Calculated properties

crystal, symmetry, system, theory, remark, mean atomic volume [Å³ per atom], experiment
rhombohedral ThOsH6 (thorium osmium hydride), "R-3m, No. 166", under biaxial strain of +1% in the (10-10) plane, MS-B86bl, -, 8.6, -
Ba4SrAu2S7O, Cm, +3% biaxial strain in the (100) plane, DFT (PBEsol), -, 26.2, -
tetragonal intermetallic Mg3Sc4Rh, "P4/mmm, No. 123", -, BEEF-vdW, -, 21.7, -
monoclinic MgPb2SnS4 (magnesium lead tin sulfide), "P2/m, No. 10", "ε_[100] = +1.2%, uniaxial", DFT-LDA, -, 22.7, -
tetragonal intermetallic Ta2Al, "I4/mmm, No. 139", -, DFT (PBEsol), -, 17.0, -
tetragonal intermetallic TiNbMoAl, "P4mm, No. 99", -, DFT (PBEsol), -, 16.1, -
tetragonal ZrS (zirconium sulfide), "P4/nmm, No. 129", under biaxial strain of -0.8% in the (110) plane, rSCAN, -, 17.7, unstrained ZrS (P4/nmm): volume = 19.88 Å³/atom (diffraction)
NbPdGeSi, Pmn21, -, PET-OMat-S (machine-learned potential), -, 16.7, -
monoclinic intermetallic Sr2AgSn, "C2, No. 5", -, DFT (PBEsol), -, 32.0, -
cubic antiperovskite Ca3SnO, -, under biaxial strain of +0.75% in the (110) plane, r2SCAN meta-GGA, -, 22.6, unstrained Ca3SnO (Pm-3m): volume = 22.59 Å³/atom (diffraction)
orthorhombic GaInAsSb, "Pmm2, No. 25", -, DFT-LDA, -, 28.0, -
β-Sn, I41/amd, +2% biaxial strain in the (110) plane, PBEsol+D3(BJ), -, 26.5, unstrained Sn (I41/amd): volume = 27.05 Å³/atom (diffraction)
trigonal Hf2ZrSe4Te2, "P3m1, No. 156", at 3 gigapascals, r²SCAN+rVV10, -, 25.1, -
LaAg2GeSi, I4mm, -, SevenNet-0 (machine-learned potential), -, 20.6, -
Ta2MoCN2, Pm, -, MACE-MPA-0 (machine-learned potential), doubtful: it relaxed to a cell whose proportions differ from the given one's by over 8%, 11.2, -
trigonal Na2ThBr6 (sodium thorium bromide), "P-31m, No. 162", -, r²SCAN+D3(BJ)-ATM, -, 33.3, -
tetragonal ScPd5Sb (scandium palladium antimonide), "P4/mmm, No. 123", -, HSE12s+SOC, -, 17.0, -
monoclinic Tl2SnZn2Te4 (thallium tin zinc telluride), "C2/m, No. 12", -, DFT-LDA, -, 29.4, -
monoclinic LaY2Tl3S3TeSe2, "Cm, No. 8", -, MACE-MPA-0 (machine-learned potential), -, 30.5, -
trigonal intermetallic Zn2In3, "P-3m1, No. 164", -, r²SCAN+SOC, -, 22.9, -
orthorhombic ordered Sn0.4Si0.6, "Imm2, No. 44", at 6 gigapascals, PET-OMAD-S (machine-learned potential), -, 23.3, -
monoclinic Ga3As2Sb, "Cm, No. 8", -, CHGNet 0.3.0 (machine-learned potential), -, 25.7, -
cubic CsKRbIrH6, "F-43m, No. 216", -, DFT-LDA, -, 15.4, -
cubic V, "Im-3m, No. 229", -, BLYP, -, 13.9, volume = 13.86 Å³/atom (diffraction)